{"formula": "Fe4InGa", "sg": "P-3m1", "case": "2 + 2 superlattice", "xc": "hybrid DFT (HSE06)", "density of states within about 0.4 eV of the Fermi level [states/eV per atom]": 0.262, "spin polarisation near the Fermi level [%]": -10.97, "largest spin moment on one atom [μB]": 2.877}
{"formula": "Co₂Al₂Ge", "sg": "#164", "xc": "DFT-LDA", "density of states within about 0.4 eV of the Fermi level [states/eV per atom]": 0.605}
{"formula": "TiNb", "sg": "#59", "xc": "DFT (r2SCAN)", "density of states within about 0.4 eV of the Fermi level [states/eV per atom]": 1.579}
{"formula": "Co₆Al₅Ge", "sg": "#65", "xc": "WC", "density of states within about 0.4 eV of the Fermi level [states/eV per atom]": 0.542, "spin polarisation near the Fermi level [%]": 21.40, "largest spin moment on one atom [μB]": 0.293}
{"formula": "Ag₂CuNi", "sg": "#65", "case": "1:1 superlattice", "xc": "DFT (r2SCAN)", "density of states within about 0.4 eV of the Fermi level [states/eV per atom]": 0.621}
{"formula": "Zr₂CuAs₂", "sg": "#194", "xc": "DFT (r2SCAN)", "density of states within about 0.4 eV of the Fermi level [states/eV per atom]": 0.504}
{"formula": "CoPdNi6Ge4", "sg": "P4mm", "case": "1 + 1 superlattice", "xc": "rSCAN", "density of states within about 0.4 eV of the Fermi level [states/eV per atom]": 0.441}
{"formula": "A15 Nb3Pt", "sg": "Pm-3n", "xc": "hybrid DFT (HSE06)", "density of states within about 0.4 eV of the Fermi level [states/eV per atom]": 0.802}
{"formula": "HoTiGe", "sg": "P4/nmm", "xc": "DFT (r2SCAN)", "density of states within about 0.4 eV of the Fermi level [states/eV per atom]": 1.109, "spin polarisation near the Fermi level [%]": -36.44, "largest spin moment on one atom [μB]": 4.093, "observed": "ordered moment = 10 μB (for Ho, at 2 K, by neutron diffraction, on a powder)"}
{"formula": "Cu3Ag3Al2", "sg": "Pmm2", "case": "1 + 1 superlattice", "xc": "r2SCAN+rVV10", "density of states within about 0.4 eV of the Fermi level [states/eV per atom]": 0.297}
{"formula": "Ni₄BC", "sg": "#187", "case": "1:1 superlattice", "xc": "hybrid DFT (HSE06)", "density of states within about 0.4 eV of the Fermi level [states/eV per atom]": 0.328}
{"formula": "Ba2CuO3", "sg": "Immm", "xc": "DFT (r2SCAN)", "density of states within about 0.4 eV of the Fermi level [states/eV per atom]": 0.121}